[PET-OMat-S+D3(BJ) (machine-learned potential)] orthorhombic In5Al2PAs6 in Imm2, orthorhombic, -1.5% biaxial strain in the (001) plane: volume = 26.0 Å³/atom
[GFN1-xTB (tight binding)] monoclinic ordered MoS1.75Se0.25 in Cm, monoclinic, +1.6% biaxial strain in the (100) plane (remark: doubtful: it relaxed to a cell whose proportions differ from the given one's by over 8%): volume = 18.7 Å³/atom
[DFT (PBEsol)] hexagonal K10N3I in P-6m2, hexagonal: volume = 36.2 Å³/atom
[DFT (PBEsol)] tetragonal CaPbHf2O6 in P4/mmm, tetragonal: energy of formation = -2.99 eV/atom
[DFT (PBEsol)] hexagonal V3Sb2Se3 in P-62m, hexagonal, on the lattice of V3As2Se3: calculated band gap = 0.00 eV
[BLYP] trigonal KPdS6I in P312, trigonal (remark: doubtful: it includes the strain energy of another functional's geometry): energy of formation = 0.18 eV/atom
[DFT (PBEsol)] trigonal Y3Sc2InN6 in P3m1, trigonal: mean electron mass = 0.29 m_e
[r2SCAN meta-GGA] tetragonal MnCuAlSn in P4mm, tetragonal, +3.6% biaxial strain in the (001) plane: net moment = 0.00 μB/atom
[rigid-ion Morse (force field)] pseudobrookite Fe2TiO5: volume = 11.1 Å³/atom; vs observed: volume = 11.32 Å³/atom (diffraction)
[PBE0] BaSnHf2O6 in P4/mmm, at 5 GPa: calculated smallest direct gap = 4.966 eV
[DFT (PBEsol)] W2MoN3 in R3, +0.8% biaxial strain in the (0001) plane: density of states within about 0.4 eV of the Fermi level = 0.669 states/eV per atom, energy relative to the unstrained cell = 1.405 meV/atom, mean in-plane stress, positive in tension = 2.968 GPa
[PBE0] hexagonal LiBr in P6_3/mmc, hexagonal, -2% biaxial strain in the (10-10) plane: calculated band gap = 6.85 eV; vs observed: unstrained LiBr (Fm-3m): band gap = 7.6 eV